Calculated properties

Measurements on CsMgCl3 (P63/mmc) find a band gap of 8.5 eV.
Q: What does hybrid DFT (HSE06) give for cesium magnesium trichloride (space group P63/mmc)?
A: The theoretical bandgap is 6.8 eV.

Q: What does DFT (PBE) give for Mg2Ta2Os3Pt (space group P42/mcm)?
A: The theoretical bandgap is 0.0 eV.

Task: estimate the DD-r2SCANH with spin-orbit coupling result for RbF3 (space group R-3m).
Answer: theoretical bandgap 7.6 eV

Task: estimate the hybrid DFT (HSE06) result for CsInGe2Te6 (space group P1).
Answer: theoretical bandgap 1.7 eV

Experiment gives LiMgP (F-43m) a band gap of 2.43 eV (optical).
Q: What does r2SCANh give for LiMgP (space group P4/nmm)?
A: The theoretical bandgap is 2.5 eV.

In experiments on AlPO4 (phase not stated), the optical gap is 8.1 eV.
Task: estimate the hybrid DFT (HSE06) result for aluminum orthophosphate tridymite (space group P63mc).
Answer: theoretical bandgap 7.1 eV

Q: What does DFT (r2SCAN) give for GdY3S3 (space group Pm-3m)?
A: The theoretical bandgap is 0.0 eV.

Q: What does hybrid DFT (HSE06) give for MgIn2S4 (space group P3m1)?
A: The theoretical bandgap is 0.5 eV.

Q: What does hybrid DFT (HSE06) give for NaBe2BO3F2 (space group P63)?
A: The theoretical bandgap is 8.5 eV.

Task: estimate the DFT (r2SCAN) result for Li5HgTl (space group R3m).
Answer: theoretical bandgap 0.0 eV

In the lab, CuBr (γ, cubic, F-43m) shows a band gap of 3.08 eV (direct, at low temperature).
Q: What does hybrid DFT (HSE06) give for CuBr (space group P6222)?
A: The theoretical bandgap is 1.7 eV.

Q: What does vdW-DF-cx give for Pb3WO6 (space group R3)?
A: The theoretical bandgap is 2.0 eV.